{"formula": "HfNiSi", "sg": "No. 216", "case": "-2.25% biaxial strain in the (001) plane", "xc": "DFT (PBE)", "elastic strain energy [meV atom⁻¹]": 16.05, "average in-plane normal stress (+ tensile, − compressive) [GPa]": -7.214}
{"formula": "GeBi2Sb2Te7", "sg": "No. 156", "xc": "DFT-LDA", "remark": "doubtful: the gap is so narrow that the bands may be inverted", "orientationally averaged effective hole mass (harmonic average) [mₑ]": 0.048}
{"formula": "NiPS3", "sg": "C2/m", "case": "+1.5% biaxial strain in the (001) plane, other dimensions held", "xc": "rVV10", "magnetic moment [μB/atom]": 0.00}
{"formula": "MnZnO2", "sg": "No. 156", "case": "spins ferromagnetic", "xc": "DFT (PBEsol)", "enthalpy of formation [eV atom⁻¹]": -1.34}
{"formula": "ordered W0.5Mo0.5N", "sg": "No. 25", "case": "+2% uniaxial strain along [100]", "xc": "DFT (PBEsol)", "atomic volume [Å³ per atom]": 10.1}
{"formula": "MnFeNi6", "sg": "P4/mmm", "case": "+0.75% biaxial strain in the (001) plane", "xc": "DFT (PBE)", "N(E) within ~0.2 eV of E_F [states/eV per atom]": 0.721, "spin polarization P close to the Fermi level [%]": -42.85, "maximum local spin moment [μ_B]": 3.376, "elastic strain energy [meV atom⁻¹]": 0.827, "average in-plane normal stress (+ tensile, − compressive) [GPa]": 1.701}
{"formula": "Ca3SiS", "sg": "No. 156", "xc": "WC", "theoretical band gap [eV]": 0.77}
{"formula": "SnTe", "sg": "No. 194", "xc": "GLLB-SC", "theoretical lowest direct band-gap energy E_dir [eV]": 0.905, "experiment": "SnTe (Fm-3m): band gap = 0.3 eV (0 K)"}
{"formula": "cubic perovskite NaTaO3", "case": "+3% uniaxial strain along [001]", "xc": "SevenNet-0+D3(BJ) (machine-learned potential)", "remark": "without LO-TO splitting", "highest Γ-point phonon frequency [1/cm]": 573}
{"formula": "PbPdO2", "sg": "No. 74", "xc": "revTPSS", "theoretical band gap [eV]": 0.00}
{"formula": "CoSi", "sg": "No. 225", "xc": "GFN1-xTB (tight binding)", "atomic volume [Å³ per atom]": 13.0}
{"formula": "Al", "sg": "No. 225", "case": "+1% biaxial strain in the (001) plane", "xc": "r2SCAN meta-GGA", "remark": "doubtful", "elastic strain energy [meV atom⁻¹]": 2.129}
{"formula": "D019 Ti3Ga", "sg": "No. 194", "case": "-1.5% biaxial strain in the (0001) plane", "xc": "r2SCAN meta-GGA", "atomic volume [Å³ per atom]": 15.8, "experiment": "unstrained Ti3Ga (P63/mmc): volume = 16.54 Å³/atom (diffraction)"}
{"formula": "SnMoO5", "sg": "Amm2", "case": "at 5 GPa", "xc": "DFT (PBE)", "remark": "doubtful", "N(E) within ~0.2 eV of E_F [states/eV per atom]": 0.132}
{"formula": "ordered Ba0.25Ca0.75O", "sg": "No. 12", "case": "-2.25% biaxial strain in the (010) plane, other dimensions held", "xc": "HSE06@PBE", "theoretical band gap [eV]": 4.63}
{"formula": "TiTaCo6", "sg": "No. 123", "xc": "SevenNet-l3i5 (machine-learned potential)", "enthalpy of formation [eV atom⁻¹]": -0.30}
{"formula": "RbAgI2", "sg": "No. 164", "case": "at 3 GPa", "xc": "PET-MAD-S 1.6 (machine-learned potential)", "atomic volume [Å³ per atom]": 33.4}
{"formula": "Sr2TiMnO6", "sg": "P4/mmm", "xc": "PET-OMat-S (machine-learned potential)", "remark": "not the ground state", "lowest optical phonon frequency at Γ (imaginary shown as negative) [1/cm]": -37.39}
{"formula": "Cr4AlSnC2", "sg": "No. 187", "xc": "PET-OMat-S (machine-learned potential)", "lowest optical phonon frequency at Γ (imaginary shown as negative) [1/cm]": 74.73}
{"formula": "ZnPb", "sg": "No. 187", "xc": "LDA+SOC", "N(E) within ~0.2 eV of E_F [states/eV per atom]": 0.404}
{"formula": "In3Ga2AlP6", "sg": "No. 5", "xc": "DFT-LDA", "orientationally averaged effective hole mass (harmonic average) [mₑ]": 0.182}
{"formula": "Mn2FeTe3", "sg": "R-3c", "case": "+1.5% biaxial strain in the (0001) plane", "xc": "PET-OMat-S (machine-learned potential)", "elastic strain energy [meV atom⁻¹]": 2.583, "average in-plane normal stress (+ tensile, − compressive) [GPa]": 1.450}
{"formula": "cubic Laves phase LaAl2", "xc": "vdW-DF-cx", "enthalpy of formation [eV atom⁻¹]": -0.50, "experiment": "formation enthalpy = -36.1 kcal/mol (298 K)"}
{"formula": "Pb4Te3S", "sg": "Cmmm", "xc": "DFT (PBE)", "N(E) within ~0.4 eV of E_F [states/eV per atom]": 0.298}
{"formula": "TaMo", "sg": "No. 65", "xc": "PET-MAD-S 1.6 (machine-learned potential)", "atomic volume [Å³ per atom]": 16.8}
{"formula": "ScSnInC2", "sg": "No. 115", "xc": "PET-OMAD-S (machine-learned potential)", "enthalpy of formation [eV atom⁻¹]": 0.80}
{"formula": "ordered AlAs0.25Sb0.75", "sg": "No. 8", "case": "at 0.5 GPa", "xc": "PET-OMat-S (machine-learned potential)", "atomic volume [Å³ per atom]": 28.2}
{"formula": "Cd3MgTe2Se2", "sg": "No. 6", "xc": "PET-OMAD-S (machine-learned potential)", "compression modulus [GPa]": 43}
{"formula": "AgCuAl4", "sg": "No. 65", "xc": "DFT (PBEsol)", "atomic volume [Å³ per atom]": 17.4}
{"formula": "CuBiS2", "sg": "No. 156", "xc": "DFT (PBEsol)", "crystallographic density D_x [g/cm3]": 6.210, "mean nearest-neighbour distance [Å]": 2.381, "lattice parameter along the a axis [Å]": 3.818, "lattice parameter c [Å]": 7.131, "average distance from the S site to its first coordination shell [Å]": 2.253, "experiment": "CuBiS2 (emplectite, Pnma): density = 6.429 g/cm³ (calculated from X-ray cell)"}
{"formula": "ordered TaGa0.5Al0.5", "sg": "No. 47", "case": "-2.25% biaxial strain in the (001) plane, other dimensions held", "xc": "DFT (PBEsol)", "mean nearest-neighbour distance [Å]": 2.746, "smallest first-neighbour distance of aluminum [Å]": 2.746, "longest Al bond length in the first coordination shell [Å]": 2.813}
{"formula": "AlB4N5", "sg": "No. 160", "xc": "PET-MAD-S 1.6 (machine-learned potential)", "C44 [GPa]": 179.1, "polycrystalline Poisson's ratio ν (Hill average)": 0.193, "estimated Vickers hardness (empirical correlation) [GPa]": 36.36, "longitudinal wave speed c_L in a polycrystal [km/s]": 13.55, "transverse sound velocity v_t of the polycrystalline aggregate [km/s]": 8.359, "elastic Debye temperature θ_D [K]": 1452}